Simulation summary

Task: estimate the r²SCAN result for a neutral O interstitial in Ti4GeSi7 (space group C2) (24-atom cell).
Answer: average DOS within approximately ±0.4 eV of the Fermi level 0.337 states/eV per atom

Q: What does r²SCAN give for the (001) surface of B19 MoIr (space group Pmma) (14.4 Å film)?
A: The workfunction is 5.00 eV.

Task: estimate the GGA-PBE result for a neutral vacancy on the Pd sublattice in cubic palladium diselenide (24-atom cell).
Answer: average outward displacement of the defect's nearest neighbors 0.039 Å and max. displacement of host atoms 0.069 Å

As measured, InP (P63mc) has a band gap of 1.42 eV (nanostructure, 300 K, photoluminescence).
Q: What does WC give for wurtzite indium phosphide(11-20) surface (8.4 Å film)?
A: The theoretical Eg (direct) is 1.429 eV.

Task: estimate the HSE result for the (010) face of indium scandium aluminum oxide InScAl2O6 (space group P21/c) (5.1 Å film).
Answer: ionisation energy 7.36 eV

Task: estimate the GGA-PBEsol result for the (001) face of zabuyelite (lithium carbonate) (space group C2/c) (11.5 Å film) (remark: doubtful: it includes the strain energy of another functional's geometry).
Answer: surface energy γ 0.31 J/m2

Q: What does GGA-PBEsol give for Zr2AlN MAX phase(10-10) surface (8.5 Å film)?
A: The average DOS within approximately ±0.2 eV of the Fermi level is 0.708 states/eV per atom.

Q: What does PET-OMAD-S (machine-learned potential) give for NbMo (space group Cmmm)?
A: The average volume per atom is 16.4 A^3/atom.

Q: What does PET-OMat-S (machine-learned potential) give for Mn3ZnCo2Ga2N2 (space group Fmmm) (remark: doubtful: the cell and its end members may not have kept one structure)?
A: The mixing energy relative to Mn2CoGaN and Zn2CoGaN in the P4/mmm structure is 23.66 meV per atom.

Task: estimate the HSE result for substitutional Si on the Ga site in In3GaSe3S (space group P3m1) (1 in 4).
Answer: theoretical highest occupied to lowest unoccupied eigenvalue gap 0.000 eV

Task: estimate the PBE+D3(BJ) result for a neutral S vacancy (site 1 of 3) in SnSSe (space group P3m1) (36-atom cell).
Answer: average outward displacement of the defect's nearest neighbors 0.026 Å and max. displacement of host atoms 0.690 Å

Task: estimate the DFT-LDA result for iron palladium(11-20) surface (space group R-3m) (5.4 Å film).
Answer: magnetic moment 1.64 μB/atom

Task: estimate the PBE+D4 result for the Li-Mg compound Li7Mg (space group P-6m2).
Answer: average DOS within approximately ±0.4 eV of the Fermi level 0.432 states/eV per atom

Q: What does r²SCAN give for NbSi3C4(11-20) surface (space group R3m) (6.3 Å film)?
A: The ionisation energy is 4.64 eV.

Experimentally, Mo (Im-3m) has a mean surface energy of 1.96 J/m² (solid at melting point).
Q: What does BLYP give for body-centered cubic molybdenum(111) surface (3.6 Å film)?
A: The surface energy γ is 2.43 J/m2.

Task: estimate the GGA-PBEsol result for a neutral vacancy on the Cd sublattice (next to 10 Cd and 2 Sn) in Cd-Sn compound Cd5Sn (space group R32) (24-atom cell).
Answer: average outward displacement of the defect's nearest neighbors -0.093 Å and max. displacement of host atoms 0.316 Å

Q: What does DFT-LDA give for Pb2PF(11-20) surface (space group R-3m) (8.3 Å film)?
A: The EA is 3.97 eV.

When MoTe2 (P63/mmc) is measured, the band gap is 0.88 eV (2H, 300 K, infrared measurement at ambient conditions).
Task: estimate the HSE06@PBE result for 2H-MoTe2 (space group P63/mmc).
Answer: theoretical energy gap 1.09 eV

Q: What does DFT-LDA give for Ge2BiSbSe5 (space group Cm) (remark: doubtful: it includes the strain energy of another functional's geometry)?
A: The mixing energy relative to Ge2Sb2Se5 and Ge2Bi2Se5 in the Cm structure is 2.384 meV per atom.

Task: estimate the GGA-PBEsol result for the (100) face of Zr-Ta compound ZrTa2 (space group I4/mmm) (5.0 Å film).
Answer: average DOS within approximately ±0.2 eV of the Fermi level 1.064 states/eV per atom

Task: estimate the PBE+D3(BJ) result for a neutral vacancy on the Cl sublattice in alpha-magnesium chloride (36-atom cell).
Answer: average outward displacement of the defect's nearest neighbors -0.050 Å and max. displacement of host atoms 0.079 Å

Task: estimate the HSE06@PBE result for a sheet of SnGe3AsS2Cl (space group Pm) (1 layer) (remark: doubtful).
Answer: ionisation energy 4.46 eV

Q: What does GGA-PBE give for TaNbW2S5O3 (space group Cm)?
A: The average volume per atom is 16.3 A^3/atom.

Q: What does r2SCAN+D3(BJ) give for a freestanding sheet of tetragonal bismuth oxyiodide (1 layer)?
A: The mean nearest-neighbour distance is 2.687 Å, the vertical distance between the top and bottom atoms is 6.172 Å and the length of lattice vector a is 3.989 Å.